- Al2 As1 B1 P2 (I-4m2): r2SCAN+D3(BJ) electron effective mass 0.34 electron masses
- Ag3 Sc2 (I4/mmm), at 5 GPa: r²SCAN density of states within about 0.2 eV of the Fermi level 0.596 states/eV per atom
- B4 Sc1 V1 (P6/mmm): OFR2 density of states within about 0.2 eV of the Fermi level 0.201 states/eV per atom
- Au2 Ba5 O8 (I4/mmm): MACE-MPA-0 (machine-learned potential) shear modulus (Hill average) 22.75 GPa, Young's modulus (Hill average) 61.57 GPa, elastic constant C11 100.6 GPa, elastic constant C12 92.16 GPa, elastic constant C13 28.55 GPa, elastic constant C33 133.4 GPa
- Ag1 Pd1 Pt1 Ta1 (I-4m2): HISS calculated band gap 0.0 eV
- Br2 H1 K1 (R-3m), on the lattice of KHCl2: r2SCAN+D3(BJ) (remark: without LO-TO splitting) highest zone-center phonon 1129 cm⁻¹
- Al1 Pt1 Ru1 Zn1 (F-43m): MACE-MPA-0 (machine-learned potential) (remark: without LO-TO splitting) highest zone-center phonon 284 cm⁻¹
- C3 Nb5 W1 (P3m1): rMS-RPBEl volume 14 Å³ per atom
- Li1 Ru1 Sb1 Zr1 (F-43m): GGA-PBEsol (remark: without LO-TO splitting) highest zone-center phonon 389 cm⁻¹
- Ge1 Ni2 Sc2 (Immm), +3% biaxial strain in the (010) plane, other dimensions held: HSE lowest optical phonon at the zone centre (negative if imaginary) 114.1 cm⁻¹
- Al1 As2 Ga5 Sb4 (P3m1): r2SCAN50 calculated smallest direct gap 2.484 eV
- Bi3 O2 S3 (I4/mmm), +1.6% biaxial strain in the (001) plane: r2SCAN+D3(BJ) (remark: without LO-TO splitting) highest zone-center phonon 526 cm⁻¹
- Ca$_{2}$SiO$_{4}$ (calcium orthosilicate) (P2$_{1}$/m): rigid-ion Morse (force field) (remark: doubtful) lowest optical phonon at the zone centre (negative if imaginary) -65.10 cm⁻¹
- Pt2 Sn1 Y2 (Immm): HSE12s density of states within about 0.2 eV of the Fermi level 0.460 states/eV per atom
- Cu1 Mg1 Pd1 Y1 (F-43m): GGA-PBEsol volume 18 Å³ per atom
- ordered In$_{0.75}$Ga$_{0.25}$Se$_{0.75}$S$_{0.25}$ (Cm), +1.5% uniaxial strain along [001], other dimensions held: r2SCAN+D3(BJ) (remark: without LO-TO splitting) highest zone-center phonon 284 cm⁻¹
- MgZnSn2P3Sb (P1): HSE volume 26 Å³ per atom
- N1 Ni1 Sn1 Sr1 (P4/nmm): GGA-PBEsol volume 18 Å³ per atom
- ordered Mg$_{0.5}$Cd$_{0.5}$Ge$_{2}$ (P2/m): MACE-MPA-0 (machine-learned potential) highest zone-centre vibration of the computed cell 214.7 cm⁻¹, energy of mixing from MgGe2 and CdGe2 in the R-3m structure 5.587 meV/atom
- vacancy-ordered double perovskite Cs2TeBr6 (Fm-3m): HSE volume 39 Å³ per atom; vs lab value: volume 35.71 Å³/atom (diffraction)
- Cu2 In1 Rh1 (P4/mmm), +1.2% uniaxial strain along [001]: r²SCAN lowest optical phonon at the zone centre (negative if imaginary) 120.3 cm⁻¹
- YVO4 (P4/nbm): GGA-PBEsol energy relative to the I41/amd structure 74.58 meV/atom
- Br6 Cs1 In2 Y1 (R3), on the lattice of CsLaIn2Br6: r²SCAN (remark: doubtful: two programs disagree under PBEsol) calculated smallest direct gap 3.653 eV
- ordered ZnSn$_{0.5}$Si$_{0.5}$N$_{2}$ (Pm): PET-OMAD-S (machine-learned potential) formation energy -0.3 eV per atom